Calculated properties

Crystal & Space group & System & lab value & Method & Remark & Result \\
\hline
hexagonal beryllium (Be) & No. 194 & - & band gap = 0 eV (a metal, no gap) & DFT-HSE06 & - & calculated band-gap energy 0.00 eV \\
tetragonal InCd2KSe4 & No. 121 & (001) in-plane biaxial strain of +2% & - & MACE-MPA-0 (machine-learned potential) & doubtful: it relaxed to a cell whose proportions differ from the given one's by over 8% & E(ε) − E(0) 0.830 meV per atom; average in-plane stress (tensile positive) 0.198 GPa \\
orthorhombic cuprous chromite (CuCrO2) & No. 63 & at a pressure of 6 GPa & - & PBEsol+SOC & - & net magnetic moment μ 0.00 μB/atom \\
tetragonal PtCaSiGe2 & No. 107 & - & - & DFT-PBEsol & - & lowest optical phonon frequency at Γ (imaginary shown as negative) 102.8 cm-1; 300 K lattice-scattering resistivity in the basal plane 19.17 μΩ·cm; phonon-limited resistivity along the c axis at 300 K 24.84 μΩ·cm; λ_e-ph 0.476; electron mean free path (EMFP) at 300 K 8.274 nm \\
cubic PdSrF6 & No. 225 & (001) in-plane biaxial strain of +3% & - & r²SCAN+D3(BJ) & - & calculated minimum direct energy gap 2.594 eV \\
Sr2SbI & R-3m & - & - & DFT-r2SCAN & - & mass density 4.363 g/cc; mean distance to the closest neighbouring atom 3.350 angstrom; a 4.862 angstrom; c lattice constant 23.64 angstrom; average nearest-neighbor distance at the 6-coordinate Sr site 3.439 angstrom \\
trigonal Zr2SSeTe2 & No. 156 & - & - & rVV10 & - & D(E) averaged from about 0.2 eV below to about 0.2 eV above E_F 0.498 states/eV per atom; Hill-averaged shear modulus G_H 6.88 GPa; isotropic Young's modulus in the Voigt–Reuss–Hill (VRH) scheme 19.33 GPa; elastic constant C11 63.84 GPa; elastic constant C12 47.07 GPa; elastic constant C13 17.10 GPa \\
TiPt2Se6 & P-3m1 & at 8 GPa & - & rVV10 & without LO-TO splitting & top zone-centre optical mode 295 cm-1 \\
HgZnSeTe & P3m1 & - & - & DFT-PBEsol & - & compression modulus 49 GPa \\
tetragonal copper indium diselenide (CuInSe2) & No. 115 & (001) in-plane biaxial strain of -1.5% & unstrained CuInSe2 (I-42d): volume = 24.30 Å³/atom (293 K, diffraction) & PET-OMAD-S+D3(BJ) (machine-learned potential) & - & average volume per atom 23.1 Å^3/atom \\
tetragonal Bi2S2Te & No. 139 & - & - & DFT-PBEsol & - & lowest optical phonon frequency at Γ (imaginary shown as negative) -49.57 cm-1 \\
cubic AlCuIrHf & No. 216 & - & - & DFT-PBEsol & - & lowest optical phonon frequency at Γ (imaginary shown as negative) 99.96 cm-1; λ_e-ph 1.020; electron mean free path (EMFP) at 300 K 1.954 nm \\